Simulation summary

GFN1-xTB (tight binding) predicts that Al2PAs [R3m] (+1.5% uniaxial strain along [11-20], other dimensions held) has a strain energy of 1.766 meV atom⁻¹ and a uniaxial normal stress (compression negative) of 1.725 GPa.
PET-MAD-S 1.6 (machine-learned potential) gives InGa3As2Sb2 [P3m1] (+0.8% biaxial strain in the (0001) plane) a lowest ω_opt(Γ) (< 0 if imaginary) of 34.32 1/cm.
GGA-PBEsol predicts that TiSi2-type RuAl2 (-2% uniaxial strain along [100]) has a strain energy of 5.817 meV atom⁻¹ and a uniaxial normal stress (compression negative) of -6.637 GPa.
LDA gives HfTaS2Se2 [Pm] (+3% biaxial strain in the (100) plane) an average DOS within approximately ±0.2 eV of the Fermi level of 0.413 states/eV per atom.
GGA-PBE predicts that L12 TaIr3 [Pm-3m] has an average volume per atom of 15.1 Å3/atom. When TaIr3 (Pm-3m) is measured, the volume is 14.70 Å³/atom (diffraction).
LDA gives a 2D slab of vanadium niobium sulfide VNbS4 (+2% uniaxial strain along a shortest lattice vector) (remark: doubtful) a strain energy of 3.664 meV atom⁻¹ and an in-plane uniaxial stress (+ tensile, − compressive) of 1.857 N/m.
PET-OMat-S+D3(BJ) (machine-learned potential) gives Hg2Cd2SeSTe2 [Pmm2] (-1% biaxial strain in the (001) plane) an average volume per atom of 30.8 Å3/atom.
PET-OMat-S (machine-learned potential) predicts that the chromium hafnium titanium nitride Cr2HfTiN4 [P2/m] has a lowest ω_opt(Γ) (< 0 if imaginary) of -121.4 1/cm.